With DFT-PBEsol, we obtain for cubic InCoMnNb (F-43m) (on the lattice of NbMnCoAl) a N(EF) of 0.165 states/eV per atom and an average electron speed at the Fermi level of 1.765 10⁵ m/s. With r2SCAN+D3(BJ), we obtain for 51R-SiC a formation energy of -0.4 eV per atom. Experiment gives SiC (phase not stated) a formation enthalpy of -65.3 kJ/mol (298 K, marked uncertain). Calculations on cubic TiSnBa2O6 (Fm-3m) with DFT-PBE yield an average volume per atom of 14 Å^3/atom. Calculations on NbTaSe2Te2 (P-6m2) (at 3 GPa) with PW91 yield a density of states within about 0.2 eV of the Fermi energy of 1.054 states/eV per atom. With GFN1-xTB (tight binding), we obtain for hexagonal ordered Ge0.75Si0.25 (P63mc) (-1.6% biaxial strain in the (0001) plane) (remark: without LO-TO splitting) a highest Γ-point phonon frequency of 342 cm-1. With GW (G₀W₀@PBE), we obtain for tetragonal NbBi2NaO6 (P4mm) a calculated E_gap of 2.3 eV. Calculations on C54-TiSi2 (+3% biaxial strain in the (010) plane) with DFT-r2SCAN yield an average volume per atom of 15 Å^3/atom. Experiment gives unstrained TiSi2 (Fddd) a volume of 14.14 Å³/atom (diffraction). With non-SCC DFTB (tight binding), we obtain for beta-quartz SiO2 (+0.5% uniaxial strain along [0001]) a lowest zone-center optical phonon frequency (negative if imaginary) of -49.35 cm-1.